Simulation summary

Compound, Space group, System, Functional, Remark, Result, experiment
ceria (CeO2), Fm-3m, "(111) facet, 6.3 Å thick layer", HSEsol, -, theoretical lowest direct bandgap 3.442 eV, "bulk CeO2 (cubic fluorite, Fm-3m): smallest direct gap = 3.27 eV (powder, UV-vis absorption)"
W4S5Se3, Cm, "sheet, 1 layer", HSE06@PBE, -, theoretical lowest direct bandgap 2.356 eV, -
Sr2NCl, R-3m, -, DFT (PBEsol), -, theoretical maximum bandgap in the neighbourhood of the Fermi energy 1.835 eV; theoretical ε(lowest unoccupied) − ε(highest occupied) 1.835 eV, -
tantalum niobium nitride (TaNbN2), P-3m1, "(10-10) facet, 10.1 Å thick layer", DFT (PBE), -, workfunction 3.30 eV, -
TiSi2C3, I-4m2, -, optB88-vdW, -, theoretical maximum bandgap in the neighbourhood of the Fermi energy 0.930 eV; theoretical ε(lowest unoccupied) − ε(highest occupied) 0.930 eV, -
strontium iron oxide (Sr2FeO4), -, "film, in (001) orientation,, film thickness ~12 Å, plane indexed on the ordered lattice, Mg replacing the outermost Sr atoms", DFT (PBEsol), -, electronic density of states near the Fermi level (within about 0.2 eV) 0.181 states/eV per atom; spin polarization P close to the Fermi level -36.72 %; highest spin moment of any atom 2.597 Bohr magnetons, -
lithium vanadium aluminum oxide (Li2VAlO4), P2/m, "neutral point defect v_V, supercell size: 32 atoms, reference: pure elements", DFT (PBE), -, formation enthalpy 2.18 eV, -
GaAl3O6, R3, "Zn substituting for Al (site 1 of 3), 1 in 12", r2SCAN meta-GGA, doubtful: it includes the strain energy of another functional's geometry, substitution energy E_sub 6.48 eV, -